DFT results

Formula & Symmetry & System & Method & Remark & Result & expt. \\
\hline
rhombohedral BaTiO3 & - & uniaxial strain ε = -1.5% along [0001] & DFT-PBE & - & volume per atom 13.4 A^3/atom & unstrained BaTiO3 (R3m): volume 12.84 Å³/atom (diffraction) \\
ZrOSe & I-4m2 & - & DFT-PBEsol & - & E_form -1.67 eV/atom & - \\
trigonal Cd2BiAsS6 & P-31m & P-31m-ordered, unlike-pair fraction 33% & DFT (LDA) & doubtful: it includes the strain energy of another functional's geometry & energy relative to the P-31m ordering with 67% unlike pairs 21.21 meV/atom & - \\
tetragonal NbWO5 & I4mm & external pressure of 8 GPa & DFT-PBE & - & calculated electronic band gap 0.00 eV & - \\
SnGe & P63mc & +2.4% uniaxial strain along [0001] & MACE-MPA-0 (machine-learned potential) & - & volume per atom 29.0 A^3/atom & - \\
PtPdS4 & - & ultrathin sheet, ε_biax = -3% in plane & rev-vdW-DF2 & - & calculated electronic band gap 1.01 eV & - \\
rhombohedral Pb5C4Ge & R3m & external pressure of 0.5 GPa & PW91 & - & calculated electronic band gap 0.00 eV & - \\
AuMnC2O6 & R-3 & at 20 GPa & WC & - & density of states N(E) averaged over approximately E_F ± 0.2 eV 0.304 states/eV per atom; spin polarization ratio near the Fermi energy -99.85 %; maximum local spin moment 1.495 μB & - \\
orthorhombic NiCrO4 & Cmcm & uniaxial strain ε = -1% along [100] & DFT-PBEsol & - & volume per atom 11.1 A^3/atom & unstrained NiCrO4 (Cmcm): volume 11.51 Å³/atom (diffraction) \\
tetragonal Hf3TiO8 & P-4m2 & external pressure of 12 GPa & DFT-PBE & - & a-axis lattice constant 3.505 angstrom; c-axis length 10.15 angstrom; ρ 9.472 g cm⁻³; average nearest-neighbour interatomic distance 2.024 angstrom; shortest Hf–neighbor distance in the first coordination shell 2.032 angstrom; maximum first-shell Hf–neighbour separation r_max 2.043 angstrom & - \\
SiGe & P-6m2 & -0.5% biaxial strain in the (10-10) plane & DFT-r2SCAN & - & lowest Γ-point phonon frequency excluding acoustic modes (imaginary reported as negative) 73.95 cm⁻¹ & - \\
hexagonal WO3 & P6/mmm & uniaxial strain ε = -0.8% along [0001] & PET-OMAD-S (machine-learned potential) & - & E_strain 1.755 meV/atom; uniaxial stress (tension positive) -4.715 GPa & - \\
PtNiCu & P3m1 & - & vdW-DF2 & - & volume per atom 14.3 A^3/atom & - \\
Ge3C2 & Imm2 & at 8 GPa & rev-vdW-DF2 & - & a-axis lattice constant 2.921 angstrom; cell length b 2.929 angstrom; c-axis length 30.81 angstrom; ρ 6.095 g cm⁻³; average nearest-neighbour interatomic distance 2.048 angstrom; shortest C–neighbor distance in the first coordination shell 1.685 angstrom & - \\
tetragonal CaRu2Ge2 & I4/mmm & - & DFT (LDA) & - & volume per atom 17.4 A^3/atom & - \\
tetragonal Co4Al3Fe & P4/mmm & P4/mmm-ordered, unlike-pair fraction 50% & EAM (force field) & - & volume per atom 12.6 A^3/atom & - \\